crystal & space group & system & functional & remark & result & observed \\
\hline
CsIn4Cl5 & I4/m & - & rev-vdW-DF2 & doubtful: it includes the strain energy of another functional's geometry & enthalpy of formation -1.17 eV atom⁻¹ & - \\
CaPtNiSi₂ & I4̄m2 & - & r2SCAN & - & frequency of the lowest Γ-point optical mode (negative values denote imaginary frequencies) 123.8 cm^-1 & - \\
Hf₂TiAlC₄ & Pmmm & - & PET-OMAD-S (machine-learned potential) & - & mean atomic volume 11.2 Å³ per atom & - \\
ZrSn₆ & Fm3̄m & - & HSE06 & doubtful: the k-mesh, or the interpolation on it, may be too coarse & density of electronic states g(E) within roughly 0.2 eV on either side of the Fermi level 0.383 states/eV per atom & - \\
TiSe₂Br₂ & C2/m & - & vdW-DF-C09 & - & mean atomic volume 23.9 Å³ per atom & - \\
KInH₂ & Cmcm & - & SG4 & - & bulk elastic modulus 16 GPa & - \\
ordered Sn₀.₂₅Si₀.₇₅O₂ & C2/m & - & PBEsol & - & frequency of the lowest Γ-point optical mode (negative values denote imaginary frequencies) 172.8 cm^-1; average κL at room temperature 18.29 W/(m·K); κl,avg (300 K, no isotope scattering) 18.75 W/(m·K) & - \\
Mg₂BN₂Br & C2/c & - & B3LYP & - & mean atomic volume 15.8 Å³ per atom & - \\
Sr₄SnTe₅ & R3̄m & - & MACE-MPA-0 (machine-learned potential) & - & GH 21.37 GPa; polycrystalline Young's modulus (Hill) 53.39 GPa; elastic constant C11 63.53 GPa; elastic constant C12 19.00 GPa; elastic constant C13 25.39 GPa; elastic constant C33 53.31 GPa & - \\
BaMg₂InGa & I4mm & - & HSE06 & - & enthalpy of formation -0.36 eV atom⁻¹ & - \\
MgNiCuZn & F4̄3m & at 5 gigapascals & SCAN & - & density of electronic states g(E) within roughly 0.2 eV on either side of the Fermi level 0.395 states/eV per atom; mean carrier speed at the Fermi energy 8.098 10⁵ m/s & - \\
alpha-selenium dioxide & - & - & rVV10 & - & frequency of the lowest Γ-point optical mode (negative values denote imaginary frequencies) 23.23 cm^-1 & - \\
Y2NBi & P4/nmm & -2% biaxial strain in the (110) plane & r2SCAN & - & unit cell dimension a 4.514 angstrom; cell parameter along the c axis 8.881 angstrom; mass per unit volume 7.358 g/cm^3; mean NN distance 2.474 angstrom; shortest Bi nearest-neighbour distance 3.153 angstrom; maximum first-shell bond length around bismuth 3.845 angstrom & - \\
Li₂CaSi & F4̄3m & - & r2SCAN & - & mass per unit volume 1.712 g/cm^3; mean NN distance 2.956 angstrom; unit cell dimension a 6.828 angstrom; average Ca-site bond length (8 nearest neighbors) 2.956 angstrom & - \\
Fe₅Si & Cmmm & - & PET-OMat-S (machine-learned potential) & - & enthalpy of formation -0.18 eV atom⁻¹ & - \\
KSrCO3F & P-6m2 & -3% biaxial strain in the (0001) plane & GW (G0W0 from PBE) & - & theoretical Eg (direct) 6.813 eV & unstrained KSrCO3F (P-6m2): optical gap 6.36 eV (single crystal, UV transmission cut-off wavelength) \\
Mg₃Co₂Ga & P4/mmm & - & PBEsol & without LO-TO splitting & top zone-centre optical mode 307 cm^-1 & - \\
K₂LiScBr₆ & I4/m & - & r2SCAN & doubtful & electron effective mass m* 2.87 mₑ & - \\
strontium orthogermanate (Sr₂GeO₄) & I4/mmm & +1.5% (001) biaxial strain & HSE06 & - & theoretical Eg (direct) 4.833 eV & - \\
InSb-IV & Cmcm & -1.2% uniaxial strain along [001] & r2SCAN & doubtful: it relaxed to a cell whose proportions differ from the given one's by over 8% & frequency of the lowest Γ-point optical mode (negative values denote imaginary frequencies) 17.02 cm^-1 & - \\
NiCuAl2 & P-6m2 & - & PBEsol & - & enthalpy of formation -0.31 eV atom⁻¹ & - \\
K₂RhO₂F & P3̄m1 & - & r2SCAN+rVV10 & doubtful: it includes the strain energy of another functional's geometry & enthalpy of formation -1.86 eV atom⁻¹ & - \\
MgFePt2 & P4/mmm & -0.5% biaxial strain in the (001) plane & HSE06 & - & net spin moment 1.02 Bohr magnetons per atom & - \\
ordered MgSi₀.₅Ge₀.₅P₀.₅Sb₁.₅ & P1 & - & optB86b-vdW & - & mean atomic volume 28.4 Å³ per atom & - \\